First-principles data

According to PBEsol, HfNb2Sn (P21/m) has a mean atomic volume of 19.7 Å³/atom.

According to PBEsol, SrYCuSeTe2 (Cmcm) has a mean atomic volume of 26.4 Å³/atom.

According to HSE06, Mn2AlCoC4 (C2) (remark: doubtful) has a mean atomic volume of 11.3 Å³/atom.

At the PET-OMat-S (machine-learned potential) level, SrCa2Ga (P4/mmm) shows a mean atomic volume of 35.9 Å³/atom.

According to PBEsol, SrPb2Te3 (P-3m1) has a mean atomic volume of 34.5 Å³/atom.

According to SevenNet-l3i5 (machine-learned potential), Ga2O3 (gallium sesquioxide) (Pbcn) has a mean atomic volume of 9.8 Å³/atom. In the lab, Ga2O3 (C2/m) shows a volume of 10.44 Å³/atom (273 K, diffraction).

According to MACE-MPA-0 (machine-learned potential), YCo2Si2 (I4/mmm) has a mean atomic volume of 14.8 Å³/atom.

At the r²SCAN+rVV10 level, MgTiAuAg (F-43m) shows a mean atomic volume of 16.9 Å³/atom.

According to PET-OMat-S (machine-learned potential), TiRhSi (Pnma) has a mean atomic volume of 14.6 Å³/atom.

At the r²SCAN+SOC level, Ga4AlBN4Bi2 (Cm) shows a mean atomic volume of 16.6 Å³/atom.

At the PBEsol level, Cd4ZnSSe4 (Imm2) shows a mean atomic volume of 26.3 Å³/atom.

At the PBEsol level, In8Bi4Se3S (C222) shows a mean atomic volume of 26.9 Å³/atom.

At the r2SCAN level, Sc3RhGa2 (P4/mmm) shows a mean atomic volume of 18.0 Å³/atom.

At the EAM (force field) level, Ag5Al (P-3m1) shows a mean atomic volume of 16.9 Å³/atom.

At the PET-MAD-S 1.6 (machine-learned potential) level, La5TlSeS3 (Cm) shows a mean atomic volume of 27.9 Å³/atom.

According to r²SCAN+D3(BJ), SnSi3As4S4 (P1) has a mean atomic volume of 24.3 Å³/atom.

At the PET-OMat-S (machine-learned potential) level, Sc4MgZnGa2 (P4/mmm) shows a mean atomic volume of 19.6 Å³/atom.

According to r2SCAN, Fe4PtPd2Ni3 (P4mm) has a mean atomic volume of 12.6 Å³/atom.

According to PBEsol, Mg3SiTe (Pm-3m) has a mean atomic volume of 25.0 Å³/atom.

At the PBEsol level, AgAuAl2 (P-1) shows a mean atomic volume of 16.7 Å³/atom.

At the rigid-ion Morse (force field) level, TiSiO4 (titanium orthosilicate) (Cmmm) shows a mean atomic volume of 9.4 Å³/atom.

According to r²SCAN+SOC, ZrPS (P4/nmm) has a mean atomic volume of 17.0 Å³/atom.

According to PET-OMat-S (machine-learned potential), Ge2Si5C (Cm) has a mean atomic volume of 19.3 Å³/atom.

At the EAM (force field) level, FeCo5Ni6 (Immm) shows a mean atomic volume of 11.1 Å³/atom.